DFT results

PBE+D4 predicts that Cu1 Zn1 (space group R-3m, rhombohedral) has a near-Fermi-level density of states (DOS, window half-width ≈ 0.2 eV) of 0.275 states/eV per atom and a mean Fermi velocity ⟨vF⟩ of 11.52 10⁵ m/s.
WC gives BaLaPd4As4 (space group C2/m) a near-Fermi-level density of states (DOS, window half-width ≈ 0.2 eV) of 0.389 states/eV per atom.
DFT (PBEsol) predicts that titanium(III) oxyfluoride (space group R-3m, rhombohedral) (+1% biaxial (0001) strain at constant perpendicular cell length) has a near-Fermi-level density of states (DOS, window half-width ≈ 0.2 eV) of 0.727 states/eV per atom, a spin polarisation in the vicinity of the Fermi level of 95.85 %, a maximum atom-resolved spin moment of 0.906 μB, a strain energy per atom of 2.162 meV/atom and an avg. in-plane stress (+ = tension) of 4.142 GPa.
DFT (PBE) gives half-Heusler TmNiSb a near-Fermi-level density of states (DOS, window half-width ≈ 0.2 eV) of 4.500 states/eV per atom, a mean Fermi velocity ⟨vF⟩ of 0.508 10⁵ m/s, a spin polarisation in the vicinity of the Fermi level of -90.98 % and a maximum atom-resolved spin moment of 1.489 μB.
TPSS predicts that Ag2Cu3 (space group R-3m) has a near-Fermi-level density of states (DOS, window half-width ≈ 0.2 eV) of 0.285 states/eV per atom.
DFT (PBE) predicts that rock-salt indium nitride (uniaxially strained by +1.6% along [001]) (remark: doubtful) has a near-Fermi-level density of states (DOS, window half-width ≈ 0.2 eV) of 0.019 states/eV per atom.
DFT (PBEsol) gives As1 Br1 Co1 Zn1 (space group R3m, rhombohedral) a near-Fermi-level density of states (DOS, window half-width ≈ 0.2 eV) of 0.359 states/eV per atom and a mean Fermi velocity ⟨vF⟩ of 3.581 10⁵ m/s.
SCAN predicts that C2 Nb4 P1 S1 (space group P-6m2, hexagonal) (+2.4% biaxial (0001) strain at constant perpendicular cell length) has a near-Fermi-level density of states (DOS, window half-width ≈ 0.2 eV) of 0.381 states/eV per atom.
DFT (PBEsol) predicts that SrRuO3 (space group I4/mcm) (+2.4% biaxial strain in the (001) plane) has a near-Fermi-level density of states (DOS, window half-width ≈ 0.2 eV) of 0.639 states/eV per atom, a spin polarisation in the vicinity of the Fermi level of -21.15 % and a maximum atom-resolved spin moment of 1.137 μB. In the lab, unstrained SrRuO3 (Pnma) shows an ordered moment of 1.4 μB (for Ru, neutron powder diffraction).
DFT-LDA predicts that Bi3 Sn3 Th2 (space group R-3m, rhombohedral) (uniaxially strained by +3% along [0001]) (remark: doubtful) has a near-Fermi-level density of states (DOS, window half-width ≈ 0.2 eV) of 0.677 states/eV per atom.
LAK gives CGe2Si7 (space group R3m) (remark: doubtful) a near-Fermi-level density of states (DOS, window half-width ≈ 0.2 eV) of 0.032 states/eV per atom.
DFT (PBEsol) gives zirconium nitride (space group P63/mmc, hexagonal) ((0001) plane strained biaxially by +3%) a near-Fermi-level density of states (DOS, window half-width ≈ 0.2 eV) of 0.247 states/eV per atom, a strain energy per atom of 37.41 meV/atom and an avg. in-plane stress (+ = tension) of 16.52 GPa.
r2SCAN meta-GGA gives Au1 Pt1 (space group R-3m, rhombohedral) ((0001) plane strained biaxially by +1.6%) a near-Fermi-level density of states (DOS, window half-width ≈ 0.2 eV) of 0.582 states/eV per atom and a mean Fermi velocity ⟨vF⟩ of 6.327 10⁵ m/s.
DFT (PBE) predicts that Co3 Cu5 Ru2 (space group P-6m2, hexagonal) has a near-Fermi-level density of states (DOS, window half-width ≈ 0.2 eV) of 0.829 states/eV per atom, a spin polarisation in the vicinity of the Fermi level of -14.70 % and a maximum atom-resolved spin moment of 1.427 μB.
GFN1-xTB (tight binding) predicts that NbMoS4 (space group P-6m2) (+0.75% uniaxial strain along [11-20]) has a near-Fermi-level density of states (DOS, window half-width ≈ 0.2 eV) of 0.747 states/eV per atom, a strain energy per atom of 0.393 meV/atom and a uniaxial stress (tension positive) of 0.853 GPa.
DFT (PBE) gives C5 Hf1 Ta2 V2 (space group Immm, orthorhombic) ((010) plane strained biaxially by -0.8%) (remark: doubtful: the k-mesh, or the interpolation on it, may be too coarse) a near-Fermi-level density of states (DOS, window half-width ≈ 0.2 eV) of 0.372 states/eV per atom.